Simulation summary

We ran RPBE on tetragonal KN3 and found that its unit cell dimension a is 6.416 angstrom and its lattice parameter c is 7.568 angstrom. In experiments on KN3 (I4/mcm), a = 6.091, c = 7.056 Å (body-centred tetragonal). We ran r²SCAN+rVV10 on ReSi [P213] and found that its unit cell dimension a is 4.759 angstrom. In experiments on it, a = 4.775 Å (powder). We ran revPBE+D3 on OsO4 [C2/c] and found that its unit cell dimension a is 9.506 angstrom, its b is 4.553 angstrom, its lattice parameter c is 8.720 angstrom and its lattice angle β is 116.57 °. We ran AM05 on Sn2ZnSr2OS6 [P-42_1m] and found that its unit cell dimension a is 9.675 angstrom and its lattice parameter c is 6.323 angstrom. In experiments on it, a = 9.664, c = 6.33 Å (tetragonal). We ran LAK on antifluorite K2Se [Fm-3m] and found that its unit cell dimension a is 7.660 angstrom. As measured, it has a = 7.676 Å (diffraction). We ran DFT-LDA on PrScO3 [Pnma] and found that its unit cell dimension a is 5.734 angstrom, its b is 7.925 angstrom and its lattice parameter c is 5.538 angstrom. In experiments on it, a = 5.78, b = 8.024, c = 5.607 Å (orthorhombic perovskite, Pnma setting, powder X-ray diffraction, on the paper's own axes). We ran DFT (PBE) on Nb3KO8 [Cmcm] and found that its unit cell dimension a is 3.815 angstrom, its b is 21.685 angstrom and its lattice parameter c is 9.076 angstrom. In experiments on it, a = 3.799, b = 21.16, c = 8.903 Å (diffraction, on the paper's own axes). When AgY [Pm-3m] is calculated with HSE06+D3, the unit cell dimension a is 3.569 angstrom. In the lab, it shows a = 3.619 Å (300 K). When LaTe3 [Cmcm] is calculated with BEEF-vdW, the unit cell dimension a is 4.461 angstrom, the b is 27.208 angstrom and the lattice parameter c is 4.461 angstrom. Measurements on LaTe3 (Cmcm) find a = 4.392, b = 26.245, c = 4.417 Å (powder XRD, on the paper's own axes). When Ag2CrO4 [Pnma] is calculated with BLYP (remark: it relaxed far from the starting structure), the unit cell dimension a is 10.703 angstrom, the b is 7.114 angstrom and the lattice parameter c is 5.770 angstrom. As measured, it has a = 10.065, b = 7.013, c = 5.538 Å (powder X-ray diffraction, on the paper's own axes). When ZnHoCsTe3 [Cmcm] is calculated with BEEF-vdW, the unit cell dimension a is 4.460 angstrom, the b is 17.403 angstrom and the lattice parameter c is 11.773 angstrom. Measurements on it find a = 4.376, b = 16.721, c = 11.582 Å (153 K, diffraction, on the paper's own axes). We ran r²SCAN0 on Magnéli phase Ti4O7 and found that its unit cell dimension a is 5.633 angstrom, its b is 6.925 angstrom, its lattice parameter c is 7.080 angstrom, its α is 63.46 °, its lattice angle β is 71.34 ° and its unit-cell parameter γ is 75.84 °. In experiments on it, a = 5.593 Å (X-ray diffraction, on the paper's own axes).